First-principles data

HgS₄Sn₂Zn in R3m was studied in HSE06, where its formation energy per atom equals -0.3 eV atom⁻¹.
Within SG4, Pt₅SiZn in P4/mmm is found to have a formation energy per atom of -0.5 eV atom⁻¹.
CaRh3Ge2 in P6/mmm was studied in MS1, where its formation energy per atom equals -0.8 eV atom⁻¹.
Within LDA, Ag₂BeSSiTe₃ in P1 is found to have a formation energy per atom of -0.2 eV atom⁻¹.
CoCuPt₂ in P4/mmm was studied in PET-OMat-S (machine-learned potential), where its formation energy per atom equals -0.1 eV atom⁻¹.
Within SevenNet-0 (machine-learned potential), Al₂Co₃Ga in I4/mmm (I4/mmm atomic arrangement with 56% mixed pairs) is found to have a formation energy per atom of -0.5 eV atom⁻¹.
Within PET-MAD-S 1.6 (machine-learned potential), AuNb₆Zr in Amm2 is found to have a formation energy per atom of -0.1 eV atom⁻¹.
CH₂N₄ in P1 was studied in LDA (remark: doubtful: it includes the strain energy of another functional's geometry), where its formation energy per atom equals -0.1 eV atom⁻¹. Experiment gives it a formation enthalpy of 237.1 kJ/mol, or 0.3511 eV/atom (quoted from the NIST WebBook).
Within PET-OMat-S (machine-learned potential), LiPSr in P6₃/mmc is found to have a formation energy per atom of -1.0 eV atom⁻¹.
Ag₄AuCuTa₂Te₈ in I-4m2 was studied in PET-OMat-S (machine-learned potential), where its formation energy per atom equals -0.3 eV atom⁻¹.
GaSSbZn in R3m was studied in HSE06, where its formation energy per atom equals -0.5 eV atom⁻¹.
Within PET-MAD-S 1.6 (machine-learned potential), Ga₄In₄Se₇Te in P3m1 (remark: doubtful: it includes the strain energy of another functional's geometry) is found to have a formation energy per atom of -0.6 eV atom⁻¹.